| formula | symmetry | case | functional | remark | result | lab value |
|---|---|---|---|---|---|---|
| Hf₂Ba₂SiCl₅ | No. 71 | - | vdW-DF2 | doubtful: it relaxed to a cell whose proportions differ from the given one's by over 8% | formation enthalpy -1.8 eV atom⁻¹ | - |
| MoNbN₂I₂ | No. 187 | - | PBE+D3(BJ) | - | near-Fermi-level density of states (DOS, window half-width ≈ 0.2 eV) 0.697 states/eV per atom | - |
| SnSiGe₂O₈ | No. 2 | (001) biaxial strain, ε_∥ = +1%, ε_⊥ = 0 | GW (G0W0@PBE) | - | calculated direct gap E_g,dir 3.640 eV | - |
| ZnMgO₂ | No. 115 | (001) biaxial strain, ε_∥ = +1%, ε_⊥ = 0 | PET-MAD-S 1.6 (machine-learned potential) | - | E_strain 2.034 meV atom⁻¹; avg. in-plane stress (+ = tension) 2.725 GPa | - |
| Ga₄CoTh | No. 63 | - | DFT (PBEsol) | - | near-Fermi-level density of states (DOS, window half-width ≈ 0.4 eV) 0.418 states/eV per atom | - |
| InBN₂ | No. 156 | - | DFT (PBE) | - | reciprocal of the direction-averaged inverse hole effective mass 0.392 mₑ | - |
| MoWS₂Se₂ | No. 187 | under biaxial strain of +1.5% in the (0001) plane | PBE+D3(BJ) | - | average volume per atom 19 Å³ per atom | - |
| Mn₂Sr₂SiGe | No. 25 | - | DFT (PBE) | doubtful: it includes the strain energy of another functional's geometry | formation enthalpy -0.1 eV atom⁻¹ | - |
| GeSi5N8 | I-4 | +1% biaxial strain in the (001) plane | GFN1-xTB (tight binding) | - | E_strain 1.953 meV atom⁻¹; avg. in-plane stress (+ = tension) 2.943 GPa | - |
| Cu₃InO₂ | No. 3 | uniaxial strain ∥ [100]: +1.2% | DFT (PBE) | - | calculated E_gap 0.0 eV | - |
| Ir₂MoWO₈ | No. 47 | - | TPSS | - | near-Fermi-level density of states (DOS, window half-width ≈ 0.4 eV) 0.351 states/eV per atom | - |
| ZrMo2O8 | C2/c | -2% uniaxial strain along [100] | DFT (PBE) | - | average volume per atom 14 Å³ per atom | unstrained ZrMo2O8 (C2/c): volume 13.00 Å³/atom (diffraction) |
| AlVLa₂O₆ | No. 123 | - | DFT (PBEsol) | - | average volume per atom 11 Å³ per atom | - |
| GeSi₅ | No. 157 | same cell size and shape as SnSi₅ | HSE03 | - | calculated direct gap E_g,dir 1.034 eV | - |
| CoTi₅Sb₃ | No. 193 | - | DFT (PBE) | - | formation enthalpy -0.5 eV atom⁻¹ | - |
| WHfO₅ | No. 107 | - | PET-OMat-S (machine-learned potential) | - | lowest zone-center optical phonon frequency (negative if imaginary) -169.4 cm^-1 | - |
| MnVAsBi | No. 156 | same cell size and shape as MnVAsSb | DFT (PBEsol) | - | net magnetization 0.9 Bohr magnetons per atom | - |
| In₃P₂As | No. 119 | under biaxial strain of +0.8% in the (100) plane | r2SCAN meta-GGA | - | c 18.04 Å; D_calc 4.947 g/cm^3; mean nearest-neighbour distance 2.584 Å; shortest As–neighbor distance in the first coordination shell 2.630 Å; longest As–X distance (X = first-shell neighbor) 2.637 Å; perpendicular strain ε_⊥ along the (100) normal -0.530 % | - |
| VWS₄ | - | freestanding sheet, +0.8% equibiaxial in-plane strain | DFT (PBEsol) | - | near-Fermi-level density of states (DOS, window half-width ≈ 0.2 eV) 0.479 states/eV per atom; E_strain 1.881 meV atom⁻¹; mean in-plane 2D stress (positive = tensile) 1.261 N/m | - |
| NbHfSi₂ | No. 65 | - | DFT (PBE) | - | formation enthalpy -0.4 eV atom⁻¹ | - |
| SnGe₃Te₄ | No. 8 | under biaxial strain of -1.5% in the (001) plane | DFT (PBEsol) | doubtful: this method may have relaxed the cell to another structure than the given one | average volume per atom 27 Å³ per atom | - |
| PtZrS₂Se₂ | - | freestanding sheet | HSE06@PBE | - | calculated E_gap 1.3 eV | - |
| Ta3NbNi8 | P3m1 | +1.5% shear strain between [0001] and [1-100] | r2SCAN meta-GGA | - | near-Fermi-level density of states (DOS, window half-width ≈ 0.4 eV) 1.230 states/eV per atom; E_strain 0.728 meV atom⁻¹; stress in shear 1.235 GPa | - |
| simple cubic Si | - | - | PW91 | - | near-Fermi-level density of states (DOS, window half-width ≈ 0.2 eV) 0.432 states/eV per atom; ⟨v_F⟩ 13.22 10⁵ m/s | - |